| Formula | Symmetry | System | Theory | Remark | Result | expt. |
|---|---|---|---|---|---|---|
| AlCu2O2Se2Y | P4mm | - | MACE-MPA-0 (machine-learned potential) | - | softest optical mode frequency at q = 0 (negative if unstable) -31.53 1/cm | - |
| GeO4Sn | C2 | at 7.5 gigapascals | HSE06@PBE | - | calculated min. direct gap 3.210 eV | - |
| Ca3Po4Sr | Pm-3m | +1.5% isotropic strain within the (110) plane | r2SCAN | - | average electron effective mass 0.37 m0 | - |
| NScTi2 | P63/mmc | - | MACE-MPA-0 (machine-learned potential) | without LO-TO splitting | highest phonon wavenumber at q = 0 (without LO–TO splitting) 504 1/cm | - |
| Mn2FePt9 | P-3m1 | - | HISS | - | atomic volume 15 Å³/atom | - |
| GaAl4PAs4 | R3m | - | r2SCAN | - | average electron effective mass 0.34 m0 | - |
| CuTi2 | Fd-3m | - | SevenNet-l3i5 (machine-learned potential) | - | atomic volume 16 Å³/atom | - |
| Ge2Se8SiSn | P-4 | - | PBEsol | - | directional harmonic mean hole mass ⟨1/mh*⟩⁻¹ 0.421 m0 | - |
| F6HgV | R-3 | - | LDA | - | density of electronic states g(E) within roughly 0.2 eV on either side of the Fermi level 0.810 states/eV per atom; spin polarization near the Fermi level 99.89 %; maximum local spin moment 0.880 μB | - |
| V2FeNi5 | Cmmm | - | MACE-MPA-0 (machine-learned potential) | - | formation enthalpy -0.2 eV atom⁻¹ | - |
| Pt10PbGe | Pmmm | on the lattice of Pt10SnPb | LDA | - | calculated band gap Eg 0.0 eV | - |
| CuInO4Sn | Imma | - | PBEsol | - | formation enthalpy -1.3 eV atom⁻¹ | - |
| F5LuMg | C2/c | - | r2SCAN | - | ρ 5.135 g/cm³; ⟨dNN⟩ 1.984 Å; lattice constant a 8.818 Å; cell length b 6.449 Å; unit-cell parameter c 7.350 Å; conventional unit cell angle β 114.4 ° | - |
| As2SSe2 | R-3m | +2.4% uniaxial strain along [11-20] | TM | - | average electron effective mass 0.15 m0 | - |
| PPtTb | F-43m | - | r2SCAN | - | softest optical mode frequency at q = 0 (negative if unstable) 117.1 1/cm | - |
| hexagonal potassium bismuthide | P63/mmc | at 4 gigapascals | LDA | without LO-TO splitting | highest phonon wavenumber at q = 0 (without LO–TO splitting) 176 1/cm | - |
| AsHf2Sc | Cmcm | - | r2SCAN | - | atomic volume 20 Å³/atom | - |
| alpha-beryllia | - | +1.8% shear deformation between [11-20] and [1-100] | WC | - | calculated band gap Eg 7.3 eV | unstrained BeO (P63mc): band gap 10.5 eV |
| Pd3S | Cmcm | +2% isotropic strain within the (010) plane | PBEsol | - | density of electronic states g(E) within roughly 0.2 eV on either side of the Fermi level 0.420 states/eV per atom; ΔE vs. the undeformed cell 6.503 meV per atom; direction-averaged in-plane stress σip (positive for tension) 3.299 GPa | - |
| Sn2SeTe | Cm | - | r2SCAN+rVV10 | - | formation enthalpy -0.4 eV atom⁻¹ | - |
| Co2Ni4Pt | Imm2 | - | PBEsol | - | lattice constant a 2.540 Å; cell length b 3.497 Å; unit-cell parameter c 17.63 Å; ρ 11.62 g/cm³; ⟨dNN⟩ 2.428 Å | - |
| SeSn3Te5Zn3 | P2/m | - | PET-OMAD-S (machine-learned potential) | without LO-TO splitting | highest phonon wavenumber at q = 0 (without LO–TO splitting) 146 1/cm | - |
| Sr3Ti2O7 | I4/mmm | on the lattice of Sr3Ge2O7 | WC | - | calculated band gap Eg 2.0 eV | unstrained Sr3Ti2O7 (I4/mmm): band gap 3.14 eV (powder, UV-visible diffuse reflectance) |
| Co2In3Mn | P4/mmm | - | PBEsol | - | B0 121 GPa | - |
| Ge2Pt5Si3 | P2/m | at 4.5 gigapascals | revTPSS | - | density of electronic states g(E) within roughly 0.2 eV on either side of the Fermi level 0.364 states/eV per atom | - |
| HfK2Li2S4 | C2/m | +2.25% shear deformation between [010] and [001] | AM05 | - | calculated min. direct gap 1.473 eV | - |
| HgKSe | C2/m | - | MACE-MPA-0 (machine-learned potential) | - | B0 23 GPa | - |
| Mo2Se3Te5V2 | Cm | at 8 gigapascals | rev-vdW-DF2 | - | density of electronic states g(E) within roughly 0.4 eV on either side of the Fermi level 0.620 states/eV per atom | - |
| O4PtSe | Cmcm | at 2.5 gigapascals | PBEsol | - | atomic volume 11 Å³/atom | - |
| GdNiSb2 | P4/nmm | - | PBEsol | - | lattice constant a 4.312 Å; unit-cell parameter c 9.339 Å; ρ 8.790 g/cm³; ⟨dNN⟩ 2.801 Å | - |
| InGaAlSb3 | Cm | +3% uniaxial strain along [001], other dimensions held | evGW0@r2SCAN | - | calculated min. direct gap 0.906 eV | - |
| lead orthogermanate | I4/mmm | at 16 gigapascals | vdW-DF-cx | - | calculated band gap Eg 1.2 eV | - |